NiBrI (R3m), +4.5% biaxial strain in the (0001) plane, other dimensions held by rev-vdW-DF2 -> maximum local spin moment 1.262 Bohr magnetons, strain energy per atom 28.94 meV atom⁻¹, average in-plane stress (tensile positive) 3.764 GPa
K2MgCrF6 (I4/mmm) by LDA+U -> maximum local spin moment 3.107 Bohr magnetons
hexagonal Gd2O3 by PBE0 -> maximum local spin moment 6.846 Bohr magnetons
La2FeAlO6 (I4/m), +1.5% biaxial strain in the (110) plane by PBE (remark: doubtful: the cells may be in different spin or electronic states, so their differences needn't come from the stated change) -> maximum local spin moment 3.972 Bohr magnetons, strain energy per atom -49.96 meV atom⁻¹, average in-plane stress (tensile positive) 1.616 GPa
TiNiAl2 (Fm-3m) by PBE (remark: doubtful) -> maximum local spin moment 0.820 Bohr magnetons
RbCdCoF5 (Imma) by r2SCAN -> maximum local spin moment 2.750 Bohr magnetons
CoGa2Te4 (P-42m) by LDA -> maximum local spin moment 1.692 Bohr magnetons
Ba2LuCr3O8 (P4/mmm) by PBE+U -> maximum local spin moment 2.850 Bohr magnetons
NaFeSn2O6 (C2/c), +1.6% biaxial strain in the (001) plane, other dimensions held by PBEsol (remark: not the ground state) -> maximum local spin moment 3.978 Bohr magnetons, strain energy per atom 3.072 meV atom⁻¹, average in-plane stress (tensile positive) 2.527 GPa
Sr11Gd3In3As12 (R3) by PBE+U -> maximum local spin moment 6.920 Bohr magnetons
Cr2F5 (C2/c), spins alternating (110) planes by vdW-DF2 -> maximum local spin moment 3.673 Bohr magnetons, energy relative to the FM-initialized state -0.69 meV per Cr atom [observed: Cr2F5 (C2/c): ordered moment 2.66 μB (for Cr, 2 K, neutron powder diffraction)]
FeNbO3F2 (Cmcm) by r2SCAN -> maximum local spin moment 4.190 Bohr magnetons
RbK3Cr2F12 (P-4m2) by r2SCAN -> maximum local spin moment 1.950 Bohr magnetons
alpha-BiFeO3 by PBEsol -> maximum local spin moment 3.456 Bohr magnetons [observed: ordered moment 3.75 μB (R3c, for Fe)]
Ge2MoCrTe6, two-dimensional crystal, -1% biaxial strain in its plane by PBEsol -> maximum local spin moment 3.197 Bohr magnetons
Rb3CrV2O8 (P-3m1) by PBE+U -> maximum local spin moment 2.880 Bohr magnetons
MnNi3B2C2 (P-6m2) by PBEsol (remark: doubtful) -> maximum local spin moment 0.837 Bohr magnetons
Fe2RhNi (P4/mmm) by PBE -> maximum local spin moment 3.159 Bohr magnetons
CuSiO3 (Ibam) by PBE+D4+U -> maximum local spin moment 0.780 Bohr magnetons
NaMn7O7F (P3m1), +1.6% uniaxial strain along [0001] by PBE (remark: not the ground state) -> maximum local spin moment 4.004 Bohr magnetons, strain energy per atom 0.572 meV atom⁻¹, σ_uniaxial (tensile > 0) 0.916 GPa
Ba3Ru2O7 (I4/mmm) by PBEsol (remark: doubtful) -> maximum local spin moment 1.197 Bohr magnetons
K2NaMnF6 (I4/mmm), -1.2% biaxial strain in the (001) plane by PBE -> maximum local spin moment 3.598 Bohr magnetons, strain energy per atom 1.594 meV atom⁻¹, average in-plane stress (tensile positive) -1.159 GPa
BaSrMn2O6 (Fm-3m) by optB86b-vdW (remark: not the ground state) -> maximum local spin moment 2.679 Bohr magnetons
CdCoF4 (Cmmm), spins ferromagnetic by HSE03 -> maximum local spin moment 2.782 Bohr magnetons